Computed values

formula  space group  method  result  measured
BaLa2UO7  Cmcm  PBE0  calculated E_g^dir 4.00 eV; mass per unit volume 6.83 g/cm^3; energy above the convex hull of competing phases 45 meV atom⁻¹  -
Ba3Si4Se  I4/mcm  HSE06 hybrid DFT  calculated E_g^dir 1.21 eV; calculated energy gap including spin-orbit interaction 1.21 eV  -
SrLaInS4  Pnma  HSE06 hybrid DFT  calculated E_g^dir 2.71 eV; calculated energy gap including spin-orbit interaction 2.68 eV  -
ZnGa2SnP4  I-42m  HSE06 hybrid DFT  calculated E_g^dir 2.10 eV; calculated energy gap including spin-orbit interaction 2.07 eV; mass per unit volume 4.31 g/cm^3; energy above the convex hull of competing phases 8 meV atom⁻¹  -
Gd2MgNiO6  P21/c  HSE06 hybrid DFT  calculated E_g^dir 3.07 eV  -
gamma-CuI  F-43m  HSE06 hybrid DFT  calculated E_g^dir 2.72 eV  band gap = 3.1 eV (γ, direct)
NaSnP  P63mc  HSE06 hybrid DFT  calculated E_g^dir 1.80 eV  -
GaAsSe  P3m1  HSE06 hybrid DFT  calculated E_g^dir 1.39 eV; calculated energy gap including spin-orbit interaction 1.36 eV  -
Gd2IrO6  P212121  HSE06 hybrid DFT  calculated E_g^dir 2.23 eV  -
Gd4CuHf2O12  P-1  HSE06 hybrid DFT  calculated E_g^dir 2.59 eV  -
layered alpha-LiAlO2  -  HSE06 hybrid DFT  calculated E_g^dir 8.53 eV  -
As2O5  C2/c  HSE06 hybrid DFT  calculated E_g^dir 4.01 eV; calculated energy gap including spin-orbit interaction 3.99 eV  -
BiBO3  P21/c  HSE06 hybrid DFT  calculated E_g^dir 4.54 eV; calculated energy gap including spin-orbit interaction 3.67 eV  -
layered Li2MnO3  C2/m  HSE06 hybrid DFT  calculated E_g^dir 4.21 eV  band gap = 2.17 eV (powder, diffuse reflectance)
Y2BeTe4  Pnma  HSE06 hybrid DFT  calculated E_g^dir 1.87 eV  -
Mo2Sb2O11  P-1  HSE06 hybrid DFT  calculated E_g^dir 2.67 eV  -
GaSnSbO6  P42nm  HSE06 hybrid DFT  calculated E_g^dir 3.13 eV; calculated energy gap including spin-orbit interaction 3.13 eV; mass per unit volume 6.73 g/cm^3; energy above the convex hull of competing phases -6 meV atom⁻¹  -
CsNa2Ba2H5Cl2  I4/mmm  HSE06 hybrid DFT  calculated E_g^dir 4.43 eV  -
2H-SiC  P63mc  r2SCANh  calculated E_g^dir 5.13 eV; mass per unit volume 3.24 g/cm^3; energy above the convex hull of competing phases -312 meV atom⁻¹  density = 3.2 g/cm³ (2H wurtzite, single crystal, X-ray density, X-ray diffraction); SiC (3C, F-43m): smallest direct gap = 6.0 eV (298 K)
Rb2PbTe2  Ibam  HSE06 hybrid DFT  calculated E_g^dir 2.03 eV; calculated energy gap including spin-orbit interaction 1.66 eV  -
Cu6TeS2  Fd-3m  HSE06 hybrid DFT  calculated E_g^dir 0.79 eV  -
AgAl5Te8  P-42m  HSE06 hybrid DFT  calculated E_g^dir 1.69 eV  -
Ag3TaSe4  I-42m  HSE06 hybrid DFT  calculated E_g^dir 2.01 eV; calculated energy gap including spin-orbit interaction 1.57 eV  -
Ba8Ni3Ta4O24  R-3m  r2SCAN+U  calculated E_g^dir 2.13 eV; calculated energy gap including spin-orbit interaction 2.02 eV  -